Simulation summary

| Crystal | Symmetry | measured | Method | Remark | Result |
|---|---|---|---|---|---|
| TiS2 | P-3m1 | density = 3.22 g/cm³ (hexagonal), a = 3.41 Å (CdI2 type) | PBE+D3(BJ) | - | ρ 3.457 g cm⁻³; average nearest-neighbor distance 2.408 Å; unit cell dimension a 3.356 Å; c-axis length 5.516 Å; mean bond length between the Ti site and its 6 nearest neighbours 2.408 Å |
| MgZnGa4O8 | F-43m | Zn0.5Mg0.5Ga2O4 (alloy, spinel, Fd-3m): optical gap = 4.75 eV (single crystal, 298 K, direct, from α² extrapolation, optical absorption) | HSE06@PBE | - | calculated lowest direct bandgap 4.718 eV |
| CuGa5Se8 | F-43m | - | DFT-PBEsol | - | min. optical phonon freq. at Γ (imag. as negative) 41.19 cm^-1 |
| NbP | P-6m2 | NbP (I41md): highest zone-centre phonon = 391 cm⁻¹ (single crystal, Raman at room temperature) | PET-MAD-S 1.6 (machine-learned potential) | without LO-TO splitting | ω_max(Γ) 353 cm^-1 |